{"compound": "tetragonal WSi2", "space_group": "I4/mmm", "method": "rev-vdW-DF2", "bulk modulus K [GPa]": 220, "experiment": "bulk modulus = 222 GPa"}
{"compound": "Bi12GeO20", "space_group": "I23", "method": "revPBE+D3", "c33 [GPa]": 126, "c44 [GPa]": 27.4, "c66 [GPa]": 27.4, "experiment": "C44 = 24.9 GPa (cubic, single crystal, 298 K)"}
{"compound": "AlH3", "space_group": "R-3c", "method": "OFR2", "cell length a [Å]": 4.386, "lattice parameter c [Å]": 11.746, "experiment": "a = 4.449, c = 11.804 Å (α)"}
{"compound": "Fe₂BP₃O₁₂", "space_group": "P6₃/m, No. 176", "method": "DFT-PBEsol", "lattice parameter c [Å]": 7.440, "experiment": "a = 8.031, c = 7.409 Å (293 K, diffraction)"}
{"compound": "beta-strontium carbodiimide", "system": "at the r²SCAN equilibrium geometry", "method": "G₀W₀@r2SCAN", "calculated smallest direct gap [eV]": 6.49}
{"compound": "orthorhombic perovskite silver niobium oxide", "space_group": "Pbcm, No. 57", "method": "DFT (LDA)", "calculated smallest direct gap [eV]": 1.43, "experiment": "band gap = 2.8 eV (polycrystal, UV-vis absorption)"}
{"compound": "rutile nickel difluoride", "method": "vdW-DF2", "remark": "in its own antiferromagnetic order", "total magnetic moment per atom [Bohr magnetons per atom]": 0.00}
{"compound": "AlB2-type zirconium boride", "space_group": "P6/mmm, No. 191", "method": "r2SCAN+D4", "orientation-averaged shear modulus G [GPa]": 243, "orientation-averaged Young's modulus [GPa]": 549, "isotropic Poisson ratio ν": 0.130, "c11 [GPa]": 588, "c12 [GPa]": 55.4, "c13 [GPa]": 123, "experiment": "shear modulus = 225 GPa (298 K, common value for TiB2, ZrB2 and HfB2), Young's modulus = 503 GPa (hexagonal), Poisson's ratio = 0.135 (single crystal, 300 K, rectangular parallelepiped resonance), C11 = 567.8 GPa (single crystal, 300 K), C12 = 56.9 GPa (single crystal, 300 K), C13 = 121 GPa (hexagonal)"}
{"compound": "zinc-blende GaN", "space_group": "F-43m", "method": "B3LYP", "formation energy [eV atom⁻¹]": -0.49, "experiment": "GaN (P63mc): formation enthalpy = -100 kJ/mol"}
{"compound": "spinel CdFe2O4", "space_group": "Fd-3m", "method": "revTPSS", "spin magnetic moment μS on the iron atom [Bohr magnetons]": 3.74}
{"compound": "Mo5Ge3", "space_group": "P63/mcm", "method": "BEEF-vdW", "cell length a [Å]": 7.465, "lattice parameter c [Å]": 5.147}
{"compound": "Rb3Ti3O(PO4)3(P2O7)", "space_group": "Pca21", "method": "BLYP", "V/N [Å^3/atom]": 14.8}
{"compound": "RuIn₃", "space_group": "P4₂/mnm, No. 136", "method": "DFT (r2SCAN)", "cohesive energy [eV atom⁻¹]": 3.61}
{"compound": "cadmoselite (cadmium(II) selenide)", "method": "vdW-DF3-opt2", "c33 [GPa]": 77.8, "c44 [GPa]": 11.5, "c66 [GPa]": 12.7, "experiment": "C33 = 83.6 GPa (single crystal, 298 K), C44 = 13.15 GPa (wurtzite, single crystal, 298 K, adiabatic), C66 = 14.5 GPa (300 K)"}
{"compound": "rock salt cadmium(II) oxide", "method": "PBE0", "calculated smallest direct gap [eV]": 2.92, "experiment": "smallest direct gap = 2.35 eV (rocksalt, direct optical gap)"}
{"compound": "Hg3Se2Br2", "space_group": "C2/m", "method": "AM05", "formation energy [eV atom⁻¹]": -0.37}
{"compound": "tetragonal sodium tetrathiophosphate", "space_group": "P4̄2₁c, No. 114", "method": "PBE0", "V/N [Å^3/atom]": 21.6, "experiment": "volume = 21.44 Å³/atom (300 K, diffraction)"}
{"compound": "antifluorite dirubidium oxide", "method": "r2SCANh", "formation energy [eV atom⁻¹]": -1.03, "experiment": "formation enthalpy = -330 kJ/mol (antifluorite, 298 K)"}
{"compound": "lithium orthothiogermanate (Li₄GeS₄)", "space_group": "Pnma, No. 62", "method": "AM05", "V/N [Å^3/atom]": 18.6, "experiment": "volume = 18.59 Å³/atom (diffraction)"}
{"compound": "AlBr3", "space_group": "P21/c", "method": "AM05", "remark": "it relaxed far from the starting structure", "cell length a [Å]": 9.769, "b [Å]": 11.304, "lattice parameter c [Å]": 16.365, "lattice angle β [deg]": 96.21}
{"compound": "ZrSiO4", "space_group": "I41/amd", "method": "r2SCAN+rVV10", "formation energy [eV atom⁻¹]": -3.48, "experiment": "formation enthalpy = -2034.2 kJ/mol (zircon, 298.15 K)"}
{"compound": "diindium tritelluride (In₂Te₃)", "space_group": "Imm2, No. 44", "method": "r2SCAN0", "formation energy [eV atom⁻¹]": -0.54, "experiment": "In2Te3 (cubic, F-43m): formation enthalpy = -191 kJ/mol"}
{"compound": "Fe₃Al₂Si₄", "space_group": "Cmcm, No. 63", "method": "HSE06+D3", "spin magnetic moment μS on the iron atom [Bohr magnetons]": 0.00}
{"compound": "CaSnSiO5", "space_group": "C2/c", "method": "HSEsol", "formation energy [eV atom⁻¹]": -2.68}